Simulation summary

With DFT (r2SCAN), we obtain for Hg₄S₃Se (I4/mmm) (cell parameters taken from Cd₄S₃Se) (remark: without LO-TO splitting) an ω_max(Γ) of 248 1/cm.
Calculations on Zr₆Cr₃Ir₂Au (Cmmm) with SevenNet-0 (machine-learned potential) yield a wavenumber of the lowest-lying optical phonon at the Brillouin zone centre (negative if imaginary) of 32.61 1/cm.
With TPSSh, we obtain for RbKCa₂As₂ (P4mm) a calculated direct band gap of 2.178 eV.
Calculations on Zr4N (Cmmm) with DFT (PBEsol) yield a wavenumber of the lowest-lying optical phonon at the Brillouin zone centre (negative if imaginary) of 34.01 1/cm.
With DFT (PBEsol), we obtain for SrNi₂As₂ (P3̄m1) an average DOS within approximately ±0.2 eV of the Fermi level of 0.601 states/eV per atom, a directionally averaged bare plasma frequency of 4.589 eV, a Drude ħω_p (ab-plane component) of 4.980 eV, an intraband plasma energy for polarisation parallel to the c axis of 3.686 eV, a directionally averaged resistivity–mean free path product of 12.61 10⁻¹⁶ Ω m² and a ρλ perpendicular to the c-axis of 10.72 10⁻¹⁶ Ω m².
With DFT (PBEsol), we obtain for IrNi₅ (Cmmm) ((010)-plane biaxial strain: -2.25%, cell clamped out of plane) (remark: doubtful: two programs disagree under PBEsol) a net spin moment of 0.38 μB per atom.
Calculations on TiAu₂ (I4/mmm) ((100) biaxial strain, ε = -2.4%) with hybrid DFT (HSE06) yield a net spin moment of 0.25 μB per atom.
With DFT (r2SCAN), we obtain for Ti₅V₃ (P4/mmm) a calculated energy band gap of 0.00 eV.
Calculations on In₃Al₂P₄Sb (Imm2) (-1.6% [100] uniaxial strain) with hybrid DFT (HSE06) yield a calculated energy band gap of 1.04 eV.
With hybrid DFT (HSE06), we obtain for TaTiW₂ (Fm3̄m) a mean atomic volume of 16.3 Å^3/atom.
Calculations on W₂O₂ClF₅ (C2/m) with DFT (LDA) yield a calculated energy band gap of 0.00 eV.
Calculations on Ag₃NbSe₂Te₂ (Cmm2) with SevenNet-0 (machine-learned potential) yield a wavenumber of the lowest-lying optical phonon at the Brillouin zone centre (negative if imaginary) of 23.71 1/cm.
Calculations on In₂AlP₃ (P3̄m1) ((0001) biaxial strain, ε = -2%) with vdW-DF3-opt2 yield a mean atomic volume of 18.9 Å^3/atom.
As measured, unstrained Mn2CoIn (F-43m) has a saturation moment per atom of 0.475 μB (polycrystal, 5 K, SQUID). With DFT (LDA), we obtain for Mn₂CoIn (F4̄3m) ((111) biaxial strain, ε = -0.5%) (remark: not the ground state) a net spin moment of 1.93 μB per atom.
With DFT (r2SCAN), we obtain for Na₄BaP₂ (R3̄m) a hole effective mass mh* harmonically averaged over directions of 0.789 m_0.
With hybrid DFT (HSE06), we obtain for TiSi3C4 (Pmm2) (-0.5% biaxial strain in the (001) plane) a calculated direct band gap of 2.300 eV.
Calculations on TaNb₂Au₆Pb₃ (Cmmm) with DFT (r2SCAN) yield a calculated density of 14.70 g/cc, an average nearest-neighbor distance ⟨dNN⟩ of 2.904 angstrom, a lattice constant a of 4.338 angstrom, a length of lattice vector b of 13.00 angstrom, a c lattice constant of 8.692 angstrom and an avg. NN distance at the Pb site (12 neighbors) of 3.221 angstrom.
As measured, unstrained RuPSe (arsenopyrite type, P21/c) has a density of 7.14 g/cm³ (298 K, X-ray density). With DFT (r2SCAN), we obtain for RuPSe (P2₁/c) ((001) biaxial strain, ε = +0.75%) a lattice constant a of 5.980 angstrom, a length of lattice vector b of 5.994 angstrom, a c lattice constant of 6.009 angstrom, a calculated density of 7.032 g/cc, an average nearest-neighbor distance ⟨dNN⟩ of 2.404 angstrom and a min. P–1NN distance of 2.402 angstrom.
With hybrid DFT (HSE06), we obtain for HfSn₃O₈ (P4̄m2) (-1.5% [001] uniaxial strain, lateral dimensions fixed) a calculated energy band gap of 4.11 eV.
Calculations on Ga2Al2Te3O3 (Cm) with hybrid DFT (HSE06) yield a calculated energy band gap of 0.00 eV.
With hybrid DFT (HSE06), we obtain for Cd₂HgZnS₄ (Amm2) an effective mass of electrons of 0.15 m_0.
Calculations on Ca₂HgF₆ (Immm) ((001) biaxial strain, ε = +1.2%) with DFT (PBEsol) yield a mean atomic volume of 13.8 Å^3/atom.
Calculations on MgTaPt₆ (Cmmm) with vdW-DF2 yield a ΔEf of -0.60 eV atom⁻¹.
Calculations on InAuNiSn (P3m1) ((112̄0) biaxial strain, ε = -0.75%) with HSEsol+SOC yield a mean atomic volume of 18.7 Å^3/atom.
With DFT (PBEsol), we obtain for CuInGeS₄ (I4̄) ((100) biaxial strain, ε = +2%) a mean atomic volume of 22.2 Å^3/atom.
With r²SCAN+D3(BJ), we obtain for CdHg3O4 (Pm) (remark: doubtful: the cell and its end members may not have kept one structure) an alloy formation enthalpy from the Pnma parent compounds HgO and CdO of 44.07 meV/atom.
Calculations on TiS₃ (P2₁/m) with SevenNet-0+D3(BJ) (machine-learned potential) yield an ω_max(Γ) of the simulation cell of 537.0 1/cm.
With PET-MAD-S 1.6+D3(BJ) (machine-learned potential), we obtain for ZnHgSe₂ (P4̄m2) a mean atomic volume of 25.6 Å^3/atom.
With SevenNet-0 (machine-learned potential), we obtain for Ga₂AlN₃ (I4̄m2) ((110) biaxial strain, ε = -0.75%) a strain energy per atom of 0.930 meV/atom and a mean biaxial stress (tension positive) of -1.750 GPa.
With DFT (r2SCAN), we obtain for Hg₂Ag₃ (C2/m) (cell parameters taken from Au₂Ag₃) a wavenumber of the lowest-lying optical phonon at the Brillouin zone centre (negative if imaginary) of 75.44 1/cm.
Calculations on Ti₂SiSn (I4̄m2) with hybrid DFT (HSE06) yield an elastic modulus C13 of 51.99 GPa, an elastic modulus C33 of 272.0 GPa, an elastic modulus C44 of 54.60 GPa, a Voigt-Reuss-Hill Poisson ratio ν_VRH of 0.275, a longitudinal acoustic velocity (polycrystalline average) of 6.171 km s⁻¹ and a polycrystalline transverse sound velocity of 3.437 km s⁻¹.
Calculations on NaAgLiRhH₆ (F4̄3m) with r²SCAN+D3(BJ)-ATM yield a hole effective mass mh* harmonically averaged over directions of 0.939 m_0 and an ω_max(Γ) of the simulation cell of 2080 1/cm.